First-principles data

CClN in #59 (under 3 GPa) was studied in PET-OMat-S+D3(BJ) (machine-learned potential) (remark: without LO-TO splitting), where its top zone-centre optical mode equals 2256 cm^-1. Experiment gives CClN (Pmmn) at ambient pressure a highest zone-centre phonon of 2210 cm⁻¹ (polycrystal, 78 K, Raman).

Hf2FeIn in #123 was studied in PBEsol+DMFT, where its max. long-lived d moment (PM state) equals 0.307 μ_B, its maximum equal-time d-shell moment equals 1.690 μ_B and its quasiparticle mass enhancement 1/Z equals 1.166.

Within HSE12, C20H8N2S4 in P21 (at 1.5 GPa) is found to have a calculated minimum direct energy gap of 2.552 eV.

CuNi2InSb in P3m1 was studied in DFT-r2SCAN, where its DOS near EF (about ±0.2 eV) equals 0.343 states/eV per atom, its polycrystalline shear modulus in the Voigt-Reuss-Hill approximation equals 52.59 GPa, its modulus of elasticity (Hill average) equals 138.6 GPa, its c11 equals 210.3 GPa, its c12 equals 120.4 GPa and its c13 equals 69.98 GPa.